Computed values

DFT-r2SCAN run on ordered Mg3Sb1.5As0.5 (space group No. 166), at 1 GPa finished: calculated band gap = 0.52 eV
TPSS run on NbNH (space group No. 31), on the lattice of NbNF finished: density of states within about 0.2 eV of the Fermi level = 0.267 states/eV per atom
DFT-PBEsol run on InAlO3 (space group No. 155), +2.25% uniaxial strain along [0001] finished: static dielectric constant = 13.2
rSCAN run on Ba3In2O6 (space group No. 139) finished: calculated smallest direct gap = 1.908 eV
PBE0@PBE run on Rb2GeS3 (space group No. 12) finished: calculated band gap = 4.04 eV
DFT-PBEsol run on Ge3Hf3N8 (space group No. 166) (remark: without LO-TO splitting) finished: highest zone-center phonon = 788 cm-1
DFT-PBE run on Bi7Sb (space group No. 160) finished: calculated band gap = 0.00 eV
DFT-PBE run on ordered Sn0.5Si0.5O2 (space group No. 47), at 5 GPa finished: electron effective mass = 0.26 m_e
DFT (LDA) run on rock-salt scandium monoantimonide, +1% uniaxial strain along [001] finished: volume = 24.0 Å³/atom [measured: unstrained ScSb (Fm-3m): volume 25.05 Å³/atom (diffraction)]
MACE-MPA-0 (machine-learned potential) run on RbGaTe2 (space group No. 194) finished: formation energy = -0.50 eV/atom
DFT-PBE run on PbSb2O6-type calcium metaantimonate (space group No. 162) (remark: without LO-TO splitting) finished: highest zone-center phonon = 629 cm-1
DFT-PBEsol run on ordered PbHf0.5Ti0.5O3 (space group No. 25) (remark: doubtful) finished: hole mass (harmonic mean over directions) = 0.501 m_e
PBE0@PBE run on AlB2N3 (space group Fmm2) finished: calculated band gap = 4.84 eV
DFT-r2SCAN run on rock-salt ZrC (space group Fm-3m) finished: lattice constant a = 4.713 Å, density = 6.550 g/cm³, mean distance to the nearest neighbour = 2.357 Å, shortest distance from C to its first shell of neighbours = 2.357 Å, longest distance from C to its first shell of neighbours = 2.357 Å [measured: a = 4.699 Å (NaCl type), density 6.7 g/cm³ (ceramic, bulk density)]
WC run on HfZrTiN3 (space group No. 156), -0.5% biaxial strain in the (0001) plane finished: density of states within about 0.2 eV of the Fermi level = 0.336 states/eV per atom
PET-MAD-S 1.6 (machine-learned potential) run on Pt3NiAl4 (space group No. 146), -1% uniaxial strain along [1-100] finished: volume = 13.9 Å³/atom